DFT results

crystal; space group; observed; functional; V/N [Å3/atom]
stannite Cu2ZnGeS4; I-42m; -; DFT (PBE); 19
ordered CuIn0.5Al0.5O2; C2/m, #12; -; DFT-LDA; 11
Zn3As2P4; P-43m, #215; -; PET-MAD-S 1.6 (machine-learned potential); 20
cubic perovskite yttrium orthoaluminate; Pm-3m, #221; YAlO3 (P63/mmc): volume = 12.34 Å³/atom (diffraction); r2SCAN+D3(BJ)-ATM; 10
ordered Mg0.5Hg0.5Se; R3m, #160; -; DFT (PBEsol); 28
ZrSi2N4; Pm, #6; -; GFN1-xTB (tight binding); 13
In3Se2S; Cm, #8; -; PBE+D3(BJ); 28
SrZrO3; Pnma; volume = 13.79 Å³/atom (diffraction); MACE-MPA-0 (machine-learned potential); 14
zinc-blende InSb; F-43m; volume = 33.85 Å³/atom (diffraction); DFT (PBEsol); 34
PbSi2GeSn2; P3m1, #156; -; PET-OMat-S (machine-learned potential); 30
SnIn2SiO7; Cm, #8; -; SevenNet-0 (machine-learned potential); 14
ZnGePAs; R3m, #160; -; PET-OMAD-S (machine-learned potential); 21
CdTe (cadmium telluride); -; volume = 34.01 Å³/atom (diffraction); Stillinger-Weber (force field); 34
NbTa4HfN6; Cm, #8; -; DFT (PBE); 11
half-Heusler TiCoSb; F-43m; -; r2SCAN meta-GGA; 17
Cu (copper); -; volume = 11.81 Å³/atom (diffraction); DFT (PBE); 12